DFT results

According to mTASK, Pb2TlRbCl6 [R3] has a calculated smallest direct gap of 4.557 eV.
At the r2SCAN meta-GGA level, Rb4H4TeS3 [Cm] shows a mean electron mass of 0.44 m_e.
According to r2SCAN meta-GGA, SbSeO [I4/mmm] has a volume of 19.2 Å³/atom.
At the DFT (PBEsol) level, ordered Ge0.3Si0.7 [Imm2] (+0.5% strain applied along the [010] axis) shows a lowest optical phonon at the zone centre (negative if imaginary) of 76.31 cm⁻¹.
According to DFT-LDA, BiZnI [Cmcm] (remark: without LO-TO splitting) has a top optical phonon of 199 cm-1.
At the DD-RSH-CAM level, Ba2MgCdZn2Se6 [C2/m] shows a calculated band gap of 3.29 eV.
According to GLLB-SC, GaBrCl2 [P1] has a calculated smallest direct gap of 5.198 eV.
According to HSE03, ordered SrS0.25Se0.75 [P4/mmm] has a volume of 30.0 Å³/atom.
According to DFT (PBEsol), BaSiTe3 [C2/m] has an energy of formation of -0.71 eV/atom.
At the r2SCAN meta-GGA level, Ti2Ba3O6 [I4/mmm] shows a volume of 15.7 Å³/atom.
According to HSE06 hybrid DFT, Zn3BeO4 [I-42m] (2.5 GPa) has a lattice constant a of 4.365 Å, a lattice constant c of 8.588 Å, a density of 5.463 g/cm³, a mean distance to the nearest neighbour of 1.773 Å, a shortest distance from Be to its first shell of neighbours of 1.658 Å and a longest distance from Be to its first shell of neighbours of 1.658 Å.
At the DFT (PBEsol) level, AlAgB4 [P6/mmm] shows an energy of formation of 0.15 eV/atom.
At the rVV10 level, SnGe3S4 [Pm] (-1.2% biaxial strain in the (001) plane) (remark: without LO-TO splitting) shows a top optical phonon of 299 cm-1.
At the MACE-MPA-0 (machine-learned potential) level, Au5Mo [Cmmm] (remark: not the ground state) shows a bulk modulus of 145 GPa.
At the HSE06 hybrid DFT level, CoSbS [Pca21] shows a volume of 16.4 Å³/atom. In the lab, CoSbS (Pmn21) shows a volume of 17.15 Å³/atom (diffraction).
According to DFT (PBEsol), LiKSO4 [I-4] (remark: without LO-TO splitting) has a top optical phonon of 1102 cm-1.
According to HSE06 hybrid DFT, LiHSe [Cc] (+0.8% strain applied along the [001] axis) (remark: without LO-TO splitting) has a top optical phonon of 2388 cm-1.
According to MS-B86bl, HfNbSn2S4Se4 [P-1] has a density of states within about 0.4 eV of the Fermi level of 0.245 states/eV per atom.
At the r2SCAN+D3(BJ)-ATM level, Mg2OS [Cm] shows an energy of formation of -2.20 eV/atom.
At the LAK level, AgIrCaBaN [Imma] (remark: doubtful: it includes the strain energy of another functional's geometry) shows an energy of formation of -0.52 eV/atom.
At the HSE06 hybrid DFT level, Ti4Si3GeS4 [I-42m] (remark: doubtful: it includes the strain energy of another functional's geometry) shows an energy of formation of -1.01 eV/atom.
According to r2SCAN meta-GGA, Zr2RuIn [P4/mmm] has a density of 8.300 g/cm³, a mean distance to the nearest neighbour of 2.892 Å, a lattice constant a of 3.173 Å, a lattice constant c of 7.914 Å and a mean distance from the In site to its 8 nearest neighbours of 3.188 Å.
According to DFT (PBEsol), RuRb2Br6 [Fm-3m] has an energy of formation of -1.12 eV/atom.
At the r2SCAN meta-GGA level, ScGaAl2N4 [Cmmm] (-1.2% uniaxial strain along [100]) shows a longest distance from Ga to its first shell of neighbours of 2.079 Å and a mean transverse strain of 0.266 %.